Computed values

## anti-ThCr2Si2-type Gd2BiO2, +1% axial strain in the [001] direction
GGA-PBEsol results
lattice constant a: 3.864 Å
lattice constant c: 13.62 Å
density: 9.071 g/cm³
mean distance to the nearest neighbour: 2.505 Å
shortest distance from Gd to its first shell of neighbours: 2.244 Å
longest distance from Gd to its first shell of neighbours: 2.244 Å
lab value: unstrained Gd2BiO2 (I4/mmm): a = 3.918 Å (powder)

## cubic BaPbO3
r²SCAN results
lattice constant a: 4.291 Å
density: 8.248 g/cm³
mean distance to the nearest neighbour: 2.323 Å
mean distance from Pb to its 6 nearest neighbours: 2.146 Å
lab value: a = 4.262 Å (cubic perovskite), density = 8.3 g/cm³ (perovskite)

## ZrCo2P2 (space group P-3m1), at 3 GPa
r²SCAN results
lattice constant a: 3.625 Å
lattice constant c: 6.019 Å
density: 6.572 g/cm³
mean distance to the nearest neighbour: 2.262 Å
shortest distance from Co to its first shell of neighbours: 2.162 Å
longest distance from Co to its first shell of neighbours: 2.181 Å

## SrAlGaB2O7 (space group R3), under biaxial strain of +3% in the (0001) plane
HSE results
lattice constant a: 5.066 Å
lattice constant c: 23.99 Å
density: 2.969 g/cm³
mean distance to the nearest neighbour: 1.559 Å
shortest distance from B to its first shell of neighbours: 1.378 Å
longest distance from B to its first shell of neighbours: 1.380 Å

## intermetallic Sc2Co (space group I4/mcm)
r²SCAN results
lattice constant a: 6.275 Å
lattice constant c: 5.625 Å
density: 4.463 g/cm³
mean distance to the nearest neighbour: 2.701 Å
mean distance from Sc to its 4 nearest neighbours: 2.701 Å
lab value: a = 6.377, c = 5.618 Å (diffraction)

## In2SSe2 (space group Cm)
r²SCAN results
lattice constant a: 7.095 Å
lattice constant b: 12.22 Å
lattice constant c: 4.107 Å
density: 4.801 g/cm³
mean distance to the nearest neighbour: 2.494 Å
mean distance from Se to its 3 nearest neighbours: 2.638 Å

## intermetallic SrMgZnGa2 (space group I-4m2), at 3 GPa
r²SCAN results
lattice constant a: 4.320 Å
lattice constant c: 11.13 Å
density: 5.064 g/cm³
mean distance to the nearest neighbour: 2.717 Å
shortest distance from Sr to its first shell of neighbours: 3.299 Å
longest distance from Sr to its first shell of neighbours: 3.523 Å

## Cs2Na2SeTe (space group P4mm)
r²SCAN results
lattice constant a: 5.156 Å
lattice constant c: 8.376 Å
density: 3.865 g/cm³
mean distance to the nearest neighbour: 3.270 Å

## HfZrS2Te2 (space group Cm), under biaxial strain of +1% in the (100) plane
r²SCAN+D3(BJ) results
lattice constant a: 14.01 Å
lattice constant b: 3.864 Å
lattice constant c: 6.639 Å
density: 5.923 g/cm³
mean distance to the nearest neighbour: 2.659 Å
shortest distance from S to its first shell of neighbours: 2.518 Å

## antifluorite Rb2O
r²SCAN results
lattice constant a: 6.759 Å
density: 4.021 g/cm³
mean distance to the nearest neighbour: 2.927 Å
lab value: a = 6.74 Å (fluorite, X-ray diffraction), density = 4 g/cm³

## HfNbSe4 (space group P2/m)
r²SCAN+D3(BJ) results
lattice constant a: 6.194 Å
lattice constant b: 3.605 Å
lattice constant c: 6.274 Å
density: 6.962 g/cm³
mean distance to the nearest neighbour: 2.619 Å
mean distance from Hf to its 6 nearest neighbours: 2.650 Å

## Na2InGaH4 (space group Amm2), +1.6% uniaxial strain along [001]
r²SCAN results
lattice constant a: 4.561 Å
lattice constant b: 4.978 Å
lattice constant c: 11.52 Å
density: 2.980 g/cm³
mean distance to the nearest neighbour: 1.900 Å
shortest distance from Na to its first shell of neighbours: 2.423 Å